| Crystal | Symmetry | System | Method | Remark | E_vac − E_VBM [eV] | experimental value |
|---|---|---|---|---|---|---|
| bulk Janus 3R-MoSSe | - | isolated sheet, 3 layers | rVV10 | doubtful | 4.21 | - |
| rock-salt PbTe(001) surface | - | 19.3 Å film | GGA-PBEsol | - | 4.58 | PbTe (Fm-3m): ionisation energy 5 eV (sum of gap and electron affinity) |
| GaAl3N4 | P3m1 | (11-20) surface, 6.3 Å film | PBE0@PBE | - | 7.11 | - |
| AsNbPTa(010) surface | No. 44 | 3.4 Å film | r2SCAN meta-GGA | - | 5.01 | - |
| InSb(110) surface | - | 14.1 Å film | GGA-PBE | - | 4.52 | ionisation energy 4.77 eV (single crystal, (110) face, photoelectric threshold) |
| BaClH(100) surface | No. 129 | 11.1 Å film | HSE06 hybrid DFT | - | 5.50 | - |
| CSi2N4 | P21/m | (010) surface, 5.5 Å film | HSE06@PBE | - | 6.95 | - |
| S2W | No. 194 | isolated sheet, 2 layers | GGA-PBE | - | 5.12 | S2W (R3m): ionisation energy 5.74 eV (film, 1 layer) |
| InGaSeTe | R3m | sheet, 3 layers | HSE06 hybrid DFT | doubtful | 5.06 | - |
| Sb2SeTe2 | R3m | sheet, 2 layers | HSE06@PBE | doubtful | 4.50 | - |
| IK | - | (001) slab, about 11 Å thick, with Rb for the outermost K | HSE06@PBE | - | 6.17 | - |
| BCa3N3(110) surface | No. 123 | 12.6 Å film | DFT-LDA | - | 3.08 | - |
| O4TiZr(001) surface | No. 4 | 10.3 Å film | r2SCAN meta-GGA | - | 4.43 | - |
| Hg4SeTe4Zn(11-20) surface | No. 160 | 9.0 Å film | GGA-PBEsol | - | 5.03 | - |
| CdI2-type I2Mg | - | isolated sheet, 2 layers | rev-vdW-DF2 | - | 6.49 | - |
| GeSb2Se2Te2 | No. 160 | isolated sheet, 1 layer | rev-vdW-DF2 | doubtful | 5.10 | - |
| AlGa2P2Sb(11-20) surface | No. 156 | 4.1 Å film | GGA-PBEsol | - | 5.46 | - |
| In2SSe | No. 160 | isolated sheet, 1 layer | HSE06@PBE | doubtful | 6.79 | - |
| AlGeNa(100) surface | No. 129 | 4.2 Å film | GGA-PBEsol | - | 3.17 | - |
| CuPt-ordered AlAs2Ga(11-20) surface | No. 160 | 6.1 Å film | HSE06@PBE | - | 5.59 | - |
| alpha-quartz O2Si(0001) surface | - | 5.5 Å film | DFT-LDA | - | 8.51 | O2Si (amorphous): ionisation energy 9.4 eV |
| GeO6Te2(010) surface | No. 14 | 10.3 Å film | PBE+D3 | - | 6.51 | - |
| GeP | - | arsenic incorporated on the germanium sublattice (As_Ge) (site 3 of 3) in a sheet, 1 in 18 | GGA-PBEsol | - | 4.32 | - |
| I4NiPb | No. 12 | isolated sheet, 1 layer | rev-vdW-DF2 | - | 5.87 | - |